Computed values

trigonal Al₂NP (P3m1)
functional: DFT-PBE
bulk modulus: 111 GPa

rhombohedral Mg₂SnSiO₆ (R3)
functional: DFT (r2SCAN)
bulk modulus: 176 GPa

orthorhombic Y₃Sc₃FeSb₂ (Amm2)
functional: PET-OMat-S (machine-learned potential)
bulk modulus: 62 GPa

monoclinic PtNi₄CuAl₆ (Pm)
functional: PET-OMat-S (machine-learned potential)
bulk modulus: 154 GPa

wurtzite aluminium nitride (P6₃mc)
functional: PET-OMAD-S (machine-learned potential)
bulk modulus: 193 GPa
experiment: bulk modulus 209 GPa (wurtzite, ultrasonics)

CaGe2 (P-3m1)
functional: DFT (LDA)
bulk modulus: 57 GPa

monoclinic Pd₃PtGe₂Sn₂ (Pm)
functional: SevenNet-l3i5 (machine-learned potential)
bulk modulus: 108 GPa

orthorhombic Cd₂Zn₂S₃Se (Pmm2)
functional: Stillinger-Weber (force field)
bulk modulus: 70 GPa

rhombohedral TaCrC₂ (R3̄m)
functional: DFT-PBEsol
bulk modulus: 293 GPa

orthorhombic In₅PAs₂Sb₂ (Imm2)
functional: SevenNet-l3i5 (machine-learned potential)
bulk modulus: 43 GPa

C15 ScNi₂
functional: PET-OMat-S (machine-learned potential)
bulk modulus: 143 GPa

rhombohedral Ga₂TeS (R3̄m)
functional: DFT-PBEsol
bulk modulus: 65 GPa

R8 Si (R-3)
functional: DFT-PBE
bulk modulus: 80 GPa
experiment: bulk modulus 108 GPa (Si-XII (r8), pressure derivative fixed at 5, compression)

tetragonal LiZnPO₄ (lithium zinc orthophosphate) (I4̄)
functional: PET-OMat-S (machine-learned potential)
bulk modulus: 62 GPa

caesium-I
functional: optB88-vdW
bulk modulus: 3 GPa
experiment: bulk modulus 2.03 GPa (bcc)

monoclinic Ag₃Cu₂NiSn₂ (Pm)
functional: PET-OMat-S (machine-learned potential)
bulk modulus: 86 GPa

tetragonal InGaN₂ (P4̄m2)
functional: PET-OMAD-S (machine-learned potential)
bulk modulus: 152 GPa

hexagonal In₂GaAlS₆ (P6̄m2)
functional: MACE-MPA-0 (machine-learned potential)
bulk modulus: 82 GPa

tetragonal SrPdO₂ (P4/mmm)
functional: MACE-MPA-0 (machine-learned potential)
bulk modulus: 96 GPa

monoclinic Ba₄ScNbSe₈ (C2/m)
functional: PET-MAD-S 1.6 (machine-learned potential)
bulk modulus: 47 GPa

monoclinic Co₂PtNiSi₄ (Pm)
functional: GFN1-xTB (tight binding)
remark: doubtful: it relaxed to a cell whose proportions differ from the given one's by over 8%
bulk modulus: 139 GPa

trigonal Cd₃Se₂Te (P3̄m1)
functional: DFT-PBE
bulk modulus: 56 GPa

Ge3N4 (I-43d)
functional: DFT-PBEsol
bulk modulus: 190 GPa
experiment: Ge3N4 (Fd-3m): bulk modulus 254 GPa (room-temperature compression curve)

orthorhombic CoCu₃ (Pmm2)
functional: DFT-PBEsol
bulk modulus: 179 GPa